First-principles data

SrRu2Se6 (P-31m) was studied in MACE-MPA-0 (machine-learned potential), where its formation energy per atom equals -0.53 eV atom⁻¹.

Sb2InSn (P4/mmm) was studied in PBEsol+D3(BJ)-ATM+SOC, where its formation energy per atom equals -0.04 eV atom⁻¹.

Within r2SCAN meta-GGA, Ir2Co3Ag (P3m1) is found to have a formation energy per atom of 0.13 eV atom⁻¹.

Within DFT (PBEsol), ordered Ta0.5Nb0.5Ru2 (P-3m1) is found to have a formation energy per atom of -0.10 eV atom⁻¹.

ZnY2GeN4 (I-42m) was studied in DFT-LDA, where its formation energy per atom equals -1.15 eV atom⁻¹.

Within SevenNet-l3i5 (machine-learned potential), MgSc2HfO6 (R-3) is found to have a formation energy per atom of -3.29 eV atom⁻¹.

Al6N5As (R3) was studied in SevenNet-l3i5 (machine-learned potential), where its formation energy per atom equals -1.04 eV atom⁻¹.

Within SevenNet-l3i5 (machine-learned potential), Au9Li2Cu (Cmmm) is found to have a formation energy per atom of -0.20 eV atom⁻¹.

SrNiPdSi (P63mc) was studied in SOGGA, where its formation energy per atom equals -0.58 eV atom⁻¹.

Within HSE06 hybrid DFT, CaPdGa2Ge (I4mm) is found to have a formation energy per atom of -0.68 eV atom⁻¹.

Within DFT (PBEsol), In3Al4As4Bi3 (R3m) is found to have a formation energy per atom of -0.09 eV atom⁻¹.

Within r2SCAN meta-GGA, CoNiPd2 (P-6m2) (remark: doubtful: two programs disagree under PBEsol) is found to have a formation energy per atom of 0.09 eV atom⁻¹.

Within PET-OMat-S (machine-learned potential), TiMo2SiN2 (P4mm) is found to have a formation energy per atom of -0.31 eV atom⁻¹.

Within HSE06 hybrid DFT, RhPtAl2 (P4/mmm) (remark: doubtful: it includes the strain energy of another functional's geometry) is found to have a formation energy per atom of -1.24 eV atom⁻¹.

Within DFT (PBEsol), MnPdTe (R3m) is found to have a formation energy per atom of -0.15 eV atom⁻¹.

Ti4AuZn3 (P4/mmm) was studied in rev-vdW-DF2 (remark: doubtful: it includes the strain energy of another functional's geometry), where its formation energy per atom equals -0.25 eV atom⁻¹.

Within DFT (PBEsol), NaInAsH (P63mc) is found to have a formation energy per atom of -0.24 eV atom⁻¹.

Within DFT (PBEsol), Cd7BeS7Se (R3m) is found to have a formation energy per atom of -0.62 eV atom⁻¹.

Within OFR2, Ba2CaTaS6 (C2/m) (remark: doubtful: it includes the strain energy of another functional's geometry) is found to have a formation energy per atom of -1.69 eV atom⁻¹.

Within HSE06+D3(BJ), YSeF (C2/m) (remark: doubtful: it includes the strain energy of another functional's geometry) is found to have a formation energy per atom of -3.11 eV atom⁻¹.

Ta3Ti3In2 (I4mm) was studied in SOGGA, where its formation energy per atom equals -0.14 eV atom⁻¹.

Within r2SCAN meta-GGA, Pb4Ge7C5 (Pm) is found to have a formation energy per atom of 0.62 eV atom⁻¹.

Within HSE06+D3(BJ), 1T-TiS2 (P-3m1) (remark: doubtful: it includes the strain energy of another functional's geometry) is found to have a formation energy per atom of -1.55 eV atom⁻¹. When TiS2 (P-3m1) is measured, the formation enthalpy is -426.9 kJ/mol (powder, combustion calorimetry).

FeCo3Ni2 (Amm2) was studied in DFT-LDA (remark: doubtful: it includes the strain energy of another functional's geometry), where its formation energy per atom equals 0.02 eV atom⁻¹.

VNi3Si2 (P-6m2) was studied in r2SCAN meta-GGA, where its formation energy per atom equals -0.26 eV atom⁻¹.

Fe6IrSi (R-3m) was studied in DFT (PBEsol), where its formation energy per atom equals -0.15 eV atom⁻¹.

Co3Pd2Ni3 (P3m1) was studied in RPA@PBEsol (remark: doubtful: it includes the strain energy of another functional's geometry), where its formation energy per atom equals 0.03 eV atom⁻¹.

Within vdW-DF2, C8H2Br4O4 (C2/m) (remark: doubtful: it includes the strain energy of another functional's geometry) is found to have a formation energy per atom of -0.51 eV atom⁻¹.

Within DFT-LDA, In2SnI6 (R3) (remark: doubtful: it includes the strain energy of another functional's geometry) is found to have a formation energy per atom of -0.75 eV atom⁻¹.

Within r2SCAN meta-GGA, InPbI3 (Cmcm) is found to have a formation energy per atom of -0.81 eV atom⁻¹.

LiO2I (Cmcm) was studied in DFT-LDA (remark: doubtful: it includes the strain energy of another functional's geometry), where its formation energy per atom equals -1.13 eV atom⁻¹.

Within DFT-LDA, AgScTeS (I212121) (remark: doubtful: it includes the strain energy of another functional's geometry) is found to have a formation energy per atom of -0.83 eV atom⁻¹.